Computed values

Ba3NiO4 (No. 167) (uniaxial strain ε = -2.4% along [11-20]) was studied in HSEsol, where its mean atomic volume equals 17.6 Å3/atom.

potassium bismuth sulfide (KBiS2) (No. 164) was studied in HSE, where its mean atomic volume equals 27.5 Å3/atom. In experiments on KBiS2 (R-3m), the volume is 27.18 Å³/atom (293 K, diffraction).

Within HSE, Be3Zn3Te4Se2 (No. 1) is found to have a mean atomic volume of 23.7 Å3/atom.

Within PET-MAD-S 1.6 (machine-learned potential), MoWAu8 (No. 65) is found to have a mean atomic volume of 17.3 Å3/atom.

Within vdW-DF3-opt2, Mg2PtSn (No. 123) is found to have a mean atomic volume of 19.4 Å3/atom.

K2LiScI2Br4 (No. 87) (+1.5% (110) biaxial strain) was studied in r²SCAN+rVV10, where its mean atomic volume equals 31.7 Å3/atom.

Within DFT-LDA, Cs2Sn2PSb (No. 156) is found to have a mean atomic volume of 35.1 Å3/atom.

Within rev-vdW-DF2, HfTiS4 (P-3m1) (+3.6% biaxial strain in the (0001) plane) is found to have a mean atomic volume of 21.8 Å3/atom.

Within MACE-MPA-0 (machine-learned potential), BaSr2CaO4 (No. 65) is found to have a mean atomic volume of 17.7 Å3/atom.

LaAuO2 (P63/mmc) was studied in OFR2, where its mean atomic volume equals 19.0 Å3/atom.

LaAgSi (No. 109) (-2.4% (001) biaxial strain) was studied in GGA-PBEsol, where its mean atomic volume equals 22.3 Å3/atom.

Hf2Mo2C3 (No. 139) was studied in r²SCAN, where its mean atomic volume equals 12.6 Å3/atom.

Within r²SCAN+rVV10, MgMoSe4 (No. 15) (+3% (010) biaxial strain) is found to have a mean atomic volume of 25.2 Å3/atom.

Within PBEsol+D3, BaSrO4 (Cmmm) (+0.5% biaxial strain in the (100) plane) is found to have a mean atomic volume of 15.0 Å3/atom.

Within r²SCAN, SrCo3O4 (No. 123) (remark: doubtful) is found to have a mean atomic volume of 13.5 Å3/atom.

ZrNbCGe (P-3m1) was studied in r²SCAN+D3(BJ)-ATM, where its mean atomic volume equals 15.3 Å3/atom.

Within GGA-PBEsol, zirconium(IV) sulfide (ZrS2) (No. 227) is found to have a mean atomic volume of 22.8 Å3/atom.

RbCa2Cl5 (No. 71) (P = 1.5 GPa) was studied in r²SCAN+D3(BJ), where its mean atomic volume equals 25.4 Å3/atom.

Within GGA-PBEsol, CaPd2GeSi (No. 107) is found to have a mean atomic volume of 17.7 Å3/atom.

BaLaPd2P2 (No. 12) was studied in r²SCAN, where its mean atomic volume equals 22.8 Å3/atom.

BaPb2N2 (No. 164) was studied in BEEF-vdW, where its mean atomic volume equals 23.5 Å3/atom.

Within r²SCAN+SOC, Pt2Cu5Ni (No. 139) (-2% (100) biaxial strain) is found to have a mean atomic volume of 12.1 Å3/atom.

zinc aluminum selenide (ZnAl2Se4) (No. 121) (-1% (110) biaxial strain) was studied in PBEsol+U, where its mean atomic volume equals 23.0 Å3/atom. When unstrained ZnAl2Se4 (I-4) is measured, the volume is 23.58 Å³/atom (diffraction).

SrGe2I6 (No. 12) was studied in rVV10, where its mean atomic volume equals 39.6 Å3/atom.